According to HSE06, β-GaS [P63/mmc] has a calculated least direct gap of 2.61 eV. In experiments on GaS (P63/mmc), the smallest direct gap is 2.8 eV (298 K, approximate one-photon absorption edge). According to r2SCAN+U, GdCrF6 [R-3] has a calculated least direct gap of 4.10 eV. According to HSE06, HoBr2F [Cmcm] (remark: 4f levels left out) has a calculated least direct gap of 5.90 eV. At the HSE06 level, alpha-Y2Si2O7 [P-1] shows a calculated least direct gap of 6.68 eV and a calculated band gap with spin-orbit coupling of 6.54 eV. According to HSE06, Mg2Cd3SeS4 [I-4m2] has a calculated least direct gap of 2.68 eV, a density of 3.93 g/cm³ and an energy above competing phases of 40 meV/atom. According to HSE06, Mg2ZnO3 [P-3m1] has a calculated least direct gap of 4.97 eV. At the HSE06 level, Ba3Lu4O9 [R3] shows a calculated least direct gap of 4.99 eV. As measured, Ba3Lu4O9 (R3) has a band gap of 5.64 eV (powder, diffuse reflectance). At the HSE06 level, LN-type ZnTiO3 shows a calculated least direct gap of 4.59 eV. In experiments on ZnTiO3 (R-3), the band gap is 3.06 eV. According to HSE06, MnAl2O4 spinel [Fd-3m] has a calculated least direct gap of 4.62 eV. According to HSE06, MgBeSn2P4 [I-4] has a calculated least direct gap of 1.94 eV. According to HSE06, HgWO4 [P2/c] has a calculated least direct gap of 3.70 eV. At the HSE06 level, wolframite-type MgWO4 shows a calculated least direct gap of 4.95 eV. In experiments on MgWO4 (P2/c), the band gap is 4.95 eV (77 K, excitation threshold of thermally stimulated luminescence). According to HSE06+D3, Sb2OS2 [P4/nmm] has a calculated least direct gap of 0.40 eV, a density of 5.64 g/cm³ and an energy above competing phases of 61 meV/atom. When Sb2OS2 (kermesite, P-1) is measured, the density is 4.7 g/cm³. At the HSE06 level, RbTbCdTe3 [Cmcm] (remark: 4f levels left out) shows a calculated least direct gap of 2.22 eV. At the HSE06 level, Cu2Ga2Se3S [C2] shows a calculated least direct gap of 1.60 eV and a calculated band gap with spin-orbit coupling of 1.56 eV. Experimentally, CuGaS0.5Se1.5 (alloy, I-42d) has an optical gap of 1.67 eV (absorption) and a band gap of 1.87 eV (experimental value quoted from Samanta). According to HSE06, ZnSnAsP [I212121] has a calculated least direct gap of 1.20 eV.